Simulation summary

optB88-vdW//r2SCAN+rVV10 predicts that the reaction HfCl4 → HfCl3* + Cl* at a full inhibitor layer of ethanethiol (bound by EtSH → C2H5S* + ½ H2; 6.3 per nm²) on clean Ru(0001) surface (slab cell with a surface area of 1.57 nm²) (remark: not checked against measurements; a higher saddle may lie on the way; from a constrained structure, not a true saddle; the inhibitors move aside, over an unknown barrier) has a transition-state energy (relative to the separated reactants) of 2.72 eV, an activation barrier (from the adsorbed state) of 3.15 eV and a shift of the transition-state energy by the inhibitor (inhibited less uninhibited surface, each at its best site) of 4.97 eV. ωB97M-V//ωB97X-D3(BJ) gives the gas-phase dissociative ionization e⁻ + Zn(EtCp)2 → Zn(EtCp) + EtCp⁺ + 2 e⁻ (remark: not checked against measurements; a ground state's spin is unsure) a thermochemical threshold energy at 0 K of 10.47 eV. ωB97M-V//r2SCAN+rVV10 predicts that the reaction Ti(hfac)* + Hhfac(g) → Ti(hfac)2* + H* (on O) at a top Ti atom (originally bonded to 5 O) on (110) face of rutile TiO2 without adsorbates (A = 1.15 nm² per surface cell) (remark: not checked against measurements; a state may be metastable; sensitive to the slab's thickness) has a reaction energy of the ligand's uptake of -0.81 eV. HSE06//r2SCAN+rVV10 predicts that the removal of one surface atom as GeF2(g) on clean p(2×2)-reconstructed Ge(100) surface with asymmetric (buckled) dimers after uptake of 3.1 HF/nm² (A = 1.28 nm² per surface cell) (remark: not checked against measurements; an upper bound) has a removal energy (at the easiest site found, with any ligands taken from the surface) of 3.15 eV. transition-state theory on HSE06-D3(BJ)//r2SCAN+rVV10 predicts that the etch step (*O)3SiF + H(g) → (*O)2SiF• + *OH (H• breaking the Si-O back bond, from the O side) on amorphous SiO2 surface with an OH density of 4.1 nm⁻² (1.45 nm² cell, Si site starting with one 1.58 Å bond to F and 1.60, 1.61 and 1.63 Å bonds to O) (remark: this method missed its lab check on barriers; one patch of a glass that a learned potential made; one site of one small amorphous model; semilocal DFT tends to lower or remove radicals' barriers; the reference surface relaxed to a lower form; the surface is metastable, as it has a lower form) has a log10 of the rate of crossing the barrier in s⁻¹ (from the gas at 1 Torr, per free site, 25 °C) of -21.0, a log10 of the rate of crossing the barrier in s⁻¹ (from the gas at 1 Torr, per free site, 250 °C) of -9.7 and a log10 of the rate of crossing the barrier in s⁻¹ (from the gas at 1 Torr, per free site, 600 °C) of -3.6. a collision-limit estimate on r2SCAN-D4//PBE0-D3(BJ) gives the gas-phase reaction ReO3Br → ReO3 + Br (remark: not checked against measurements) a log10 of an upper bound on the high-pressure rate constant in s⁻¹ (200 °C) of -23.0, a log10 of an upper bound on the high-pressure rate constant in s⁻¹ (300 °C) of -16.1 and a log10 of an upper bound on the high-pressure rate constant in s⁻¹ (400 °C) of -11.2. ωB97M-V//ωB97X-D3(BJ) predicts that the gas-phase dissociation SiH2Br2⁻ → SiH2Br⁻ + Br (remark: not checked against measurements) has a dissociation energy at 0 K of 2.50 eV. LAK on r2SCAN geometries gives an O atom (bonded to 2 In and 1 Zn; 3.57 Å from the defect) at interstitial H (charge +1; as a hydroxyl; nearest metals In at 2.5 Å, In at 2.6 Å, Zn at 2.7 Å, In at 2.8 Å and Zn at 2.8 Å) in amorphous In-Ga-Zn oxide (In:Ga:Zn = 1:1:2) (remark: such values missed their lab check; a learned potential made the glass) a quadrupole coupling C_Q of ¹⁷O of 5.76 MHz. PBE0-D3(BJ)//ωB97X-D3(BJ) gives the gas-phase dissociative ionization e⁻ + Ir(acac)(C4H6) → Ir(acac)⁺ + 1,3-C4H6 + 2 e⁻ (acac: acetylacetonato, ligand: butadiene) (remark: not checked against measurements; includes a large, rough spin-orbit shift) a thermochemical threshold energy at 0 K of 11.02 eV. one-shot HSE06 on r2SCAN+rVV10 orbitals and geometries predicts that a Pca2_1 ZrO2 (111) slab in vacuum (5 cation layers) (c-axis polarization, 46 Å² cell, 4 H2O added to each surface, 1 H⁺ relocated from the positively poled to the negatively poled surface) (remark: not checked against measurements; some molecules are loosely bound and turn easily; sensitive to the arrangement of H; the k-mesh can miss a band edge) has an ionisation energy (polarization's positive face) of 7.07 eV, an ionisation energy (polarization's negative face) of 6.24 eV, an electron affinity (polarization's positive face) of 1.37 eV, an electron affinity (polarization's negative face) of 0.54 eV and a calculated band gap (counting any surface states) of 5.70 eV. transition-state theory on rev-vdW-DF2//r2SCAN+rVV10 predicts that the reaction [C6H6N]* + MoOCl4 → Cl* + [C6H6N]MoOCl3* at a full inhibitor layer of aniline (bound by aniline → C6H6N* + ½ H2; 2.6 per nm²) on clean Mo(110) surface (at a gas pressure of 10 Pa, in a 1.54 nm² simulation cell) (remark: not checked against measurements; each molecule is taken to wait as the bound ion; the adsorbed precursor is ionized, so this holds only at about one per cell; the product can fall back, so it assumes a further step that takes 1 s; with estimated vibrations) has a log10 of the net rate per site in s⁻¹, ignoring competing reactions (250 °C) of -10.9, a log10 of the net rate per site in s⁻¹, ignoring competing reactions (400 °C) of -8.7 and a log10 of the net rate per site in s⁻¹, ignoring competing reactions (550 °C) of -7.5. r2SCAN ΔSCF on r2SCAN+rVV10 geometries predicts that a Si atom (in C8H11O2Si; bonded to 2 O and C, and to Si of the surface) of the adsorbed product of the step Si-H* + SiPh(OMe)3 → Si-SiPh(OMe)2* + MeOH on Si(100)-(2×1):H with H–Si–Si–H dimers (coverage = 0.85/nm2) (remark: not checked against measurements; the product may have lower forms) has a core-level Si 2p3/2 binding-energy shift (relative to Si bonded to 3 O and C in gaseous SiPh(OMe)3) of -1.55 eV, an initial-state part of the Si 2p3/2 shift (relative to Si bonded to 3 O and C in gaseous SiPh(OMe)3) of 0.42 eV and a final-state (screening) part of the Si 2p3/2 shift (relative to Si bonded to 3 O and C in gaseous SiPh(OMe)3) of -1.97 eV. r2SCAN gives a Ga atom (bonded to 5 O; 3.06 Å from the defect) at an O vacancy holding two H (charge 0; as two H on metals; the missing O was bonded to 2 In, 1 Ga and 1 Zn; nearest metals Ga at 1.8 Å, In at 2.2 Å, In at 2.3 Å, Zn at 2.3 Å and In at 3.6 Å) in melt-quenched amorphous InGaZnO4 (quench rate 270 K/ps) (remark: not checked against measurements; a learned potential made the glass; with the core hole its sign may differ) an initial-state Ga 1s binding-energy shift (relative to its element's mean in the defect-free film) of -0.36 eV and an initial-state Ga 1s binding-energy shift (relative to the same atom without the defect) of -0.08 eV. ωB97X-D3(BJ) predicts that gaseous CH3CHF⁻ (singlet, anion of: 1-fluoroethyl radical) has a C-F bond length of 1.502 Å, a C-C distance of 1.523 Å, a shortest C-H bond length of 1.098 Å and a longest C-H bond length of 1.114 Å. LAK on r2SCAN geometries gives an O atom (neighbours Zn at 1.95 Å (which has 3 O), Zn at 1.95 Å (4 O), Zn at 1.96 Å (4 O), Zn at 2.18 Å (5 O); 3.51 Å from the defect) at an O vacancy (charge +1; the missing O was bonded to 4 Zn; nearest metals Zn at 2.0 Å, Zn at 2.1 Å, Zn at 2.2 Å, Zn at 3.2 Å and Zn at 3.3 Å) in a-In–Ga–Zn–O with cation ratio In:Ga:Zn = 1:1:4 (remark: not checked against measurements; a learned potential made the glass; this form is never the stable one in HSE06) an isotropic ¹⁷O hyperfine coupling of -39.8 MHz, a principal ¹⁷O hyperfine value (smallest in size) of -31.7 MHz, a principal ¹⁷O hyperfine value (middle in size) of -32.0 MHz and a principal ¹⁷O hyperfine value (largest in size) of -55.8 MHz. r2SCAN + T-matrix and Boltzmann transport gives a magnesium interstitial defect (Mg(i)) in beta-SiC (q = +2, defect density 1×10²⁰ cm⁻³, RTA at 300 K, without phonon-carrier scattering) (remark: this method missed its lab check on dopants that give free carriers; the defect's scattering is probably a little low; may not be converged in the phonon mesh) a phonon frequency (below which 50% of the heat is carried) of 3.0 THz and a phonon mean free path (below which 50% of the heat is carried) of 1100 nm. HSE06 gives B2 HfRu in Pm-3m (r2SCAN structure) a product ρλ of resistivity and mean free path (constant mean free path) of 27.0 ×10⁻¹⁶ Ω m². PBEsol on HSE06 geometries predicts that an O vacancy (charge 0; 1.4 Å into the amorphous SiO2 from the interface; nearest its centre are Si at 1.1 Å, Si at 1.4 Å and O at 2.2 Å) in a stack of (001)Si/SiO2 structure (model no. 2) (remark: atoms' shifts narrowly missed their lab check; one small model of the interface) has an initial-state Si 2p binding-energy shift caused by the defect (one atom 3.1 Å from the defect's centre) of 0.11 eV, an initial-state Si 2p binding-energy shift caused by the defect (one atom 3.2 Å from the defect's centre) of 0.01 eV, an initial-state Si 2p binding-energy shift caused by the defect (one atom 3.3 Å from the defect's centre) of 0.14 eV, an initial-state O 1s binding-energy shift caused by the defect (one atom 3.5 Å from the defect's centre) of 0.00 eV, an initial-state Si 2p binding-energy shift caused by the defect (one atom 3.7 Å from the defect's centre) of 0.04 eV and an initial-state O 1s binding-energy shift caused by the defect (mean over 2 atoms 3.7 Å from the defect's centre) of -0.04 eV. r2SCAN ΔSCF on r2SCAN+rVV10 geometries predicts that a Ti atom (bonded to 4 Cl, and to O of the surface) of intact adsorbed TiCl4 on hydroxylated (-111) face of monoclinic-phase HfO2 bearing 2.3 terminal and 2.3 bridging OH groups per square nanometer (coverage = 0.76/nm2) (remark: its lab check passed, but had no case like this; its calibration, in a metal, may not carry over; a bond of the surface opens; less sure, as electrons probably drifted into a level that the hole pulls down; less sure for a transition metal in a compound) has a core-level Ti 2p3/2 binding energy (from the vacuum level of the adsorbate-free surface, calibrated to one measured line) of 463.06 eV. RPBE//r2SCAN+rVV10 predicts that the reaction SiH2Cl2(g) → SiH2Cl* + Cl* (dissociative adsorption; SiH2Cl goes to the P atom and Cl to the Si atom) at the two atoms of one dimer (bare Si and bare P) on otherwise hydrogen-covered silicon (001)-(2×1) surface (lateral cell area of 2.36 nm²) (remark: r2SCAN+rVV10 missed its lab check on barriers; a barrierless path may exist) has an activation barrier (from the adsorbed state) of 1.10 eV, a transition-state energy (relative to the separated reactants) of 1.29 eV, a reverse barrier of 1.19 eV and an overall barrier (largest rise from any state to a later one) of 1.29 eV. r2SCAN+rVV10 predicts that polar orthorhombic (Pca21) ZrO2 with N on 6.25% of the anion sites and compensating vacancies on 3.12% of the O sites (stress-free, Zr32O58N4 cell) (remark: the polar phase is strongly distorted; a more distorted form of the stress-free polar phase is lower) has a mean static permittivity (at fixed strain) of 27.8, a static permittivity along the long axis a (at fixed strain) of 22.2, a static permittivity along b (at fixed strain) of 29.6 and a static permittivity along the polar axis c (at fixed strain) of 31.5. r2SCAN predicts that the Σ25 (430)[001] symmetric tilt grain boundary in rock-salt MgO (remark: may depend on the cell's size) has a shortest Mg-Mg distance of 2.69 Å, a shortest Mg-O distance of 1.93 Å and a shortest O-O distance of 2.71 Å. rev-vdW-DF2 gives trigonal V6C5 a volume of 9.7 Å³/atom. In experiments on it, the volume is 9.79 Å³/atom (diffraction). B2GP-PLYP-D3(BJ)//ωB97X-D3(BJ) gives the gas-phase dissociative ionization e⁻ + Zr(NHMe)4 → Zr(NHMe)3 + NHMe⁺ (rearranged) + 2 e⁻ (remark: not checked against measurements) a thermochemical threshold energy at 0 K of 9.93 eV.